Calculated properties

Q: What does the RPA on the bulk modulus (on r²SCAN's orbitals) give for chalcopyrite copper gallium ditelluride?
A: The RPA bulk modulus is 55 GPa.
In the lab, it shows a bulk modulus of 51.5 GPa (from speeds of sound).

Q: What does the RPA on the bulk modulus (on r²SCAN's orbitals) give for Al3BC (P63/mmc)?
A: The RPA bulk modulus is 145 GPa.

Task: estimate the the RPA on the bulk modulus (on r²SCAN's orbitals) result for cubic anhydrous cadmium sulfate (F-43m).
Answer: RPA bulk modulus 61.9 GPa

Task: estimate the the RPA on the bulk modulus (on r²SCAN's orbitals) result for trigonal PtAgBi₂ (P-3m1).
Answer: RPA bulk modulus 85.5 GPa

Q: What does the RPA on the bulk modulus (on r²SCAN's orbitals) give for monoclinic La₂Ge₂Si (C2/m)?
A: The RPA bulk modulus is 76.6 GPa.

Task: estimate the the RPA on the bulk modulus (on r²SCAN's orbitals) result for tetragonal Ti₄O₅ (I4/m).
Answer: RPA bulk modulus 212 GPa

Task: estimate the the RPA on the bulk modulus (on r²SCAN's orbitals) result for orthorhombic CaIrSn₂ (Cmcm).
Answer: RPA bulk modulus 87.3 GPa

Q: What does the RPA on the bulk modulus (on r²SCAN's orbitals) give for trigonal GaGeO₃ (P-31m)?
A: The RPA bulk modulus is 142 GPa.

Task: estimate the the RPA on the bulk modulus (on r²SCAN's orbitals) result for MgInGaO4 (Imma).
Answer: RPA bulk modulus 177.7 GPa

Q: What does the RPA on the bulk modulus (on r²SCAN's orbitals) give for cubic Y₂PdSn (Fm-3m)?
A: The RPA bulk modulus is 87.8 GPa.

Task: estimate the the RPA on the bulk modulus (on r²SCAN's orbitals) result for orthorhombic RhCu₃H (Imma).
Answer: RPA bulk modulus 161 GPa

Q: What does the RPA on the bulk modulus (on r²SCAN's orbitals) give for rhombohedral Y₄AsS₃ (R-3m)?
A: The RPA bulk modulus is 96.9 GPa.